Calculated properties

[MACE-MPA-0 (machine-learned potential)] LaYAl2O6 (Imm2): lowest zone-center optical phonon frequency (negative if imaginary) = 49.89 cm-1
[SevenNet-0 (machine-learned potential)] Cs2LiSbI6 (Fm-3m), +1.5% biaxial strain in the (001) plane: ΔE vs. the undeformed cell = 1.097 meV per atom, mean in-plane normal stress in the tension-positive convention = 0.252 GPa
[PBE+D3(BJ)] BiSbS3 (R3m), on the lattice of BiSbSe3 (remark: without LO-TO splitting): highest optical phonon frequency at Γ = 248 cm-1
[PBE] MnCoSb4 (P2/m) (remark: doubtful): V/N = 22.3 Å³ per atom
[PBEsol] TiTaGeSi3 (C222): density of states within about 0.4 eV of the Fermi energy = 0.298 states/eV per atom
[rigid-ion Morse (force field)] MgZr2O5 (Cmcm), -0.75% biaxial strain in the (001) plane: V/N = 13.7 Å³ per atom
[PBE0@PBE] Mg6S4TeSe (P3): calculated min. direct gap = 4.333 eV
[PBE] zeta-niobium pentoxide: calculated band gap = 2.55 eV [expt.: Nb2O5 (amorphous): band gap 3.4 eV]
[r2SCAN] galena (PbS) (Fm-3m), at 6 GPa: temperature of fusion (T_fus) = 1749 K [expt.: PbS (galena, Fm-3m) at ambient pressure: melting point 1117 °C]
[CHGNet 0.3.0 (machine-learned potential)] ordered Hf0.5Ti0.5N (P-6m2), -1% biaxial strain in the (10-10) plane: ΔE vs. the undeformed cell = 2.538 meV per atom, mean in-plane normal stress in the tension-positive convention = -4.058 GPa
[BKS (force field)] SiO2 (silica) (P6222), +3% biaxial strain in the (0001) plane: V/N = 14.1 Å³ per atom [expt.: unstrained SiO2 (P6222): volume 13.23 Å³/atom (diffraction)]
[PBEsol] MgAu2 (Fd-3m): V/N = 18.8 Å³ per atom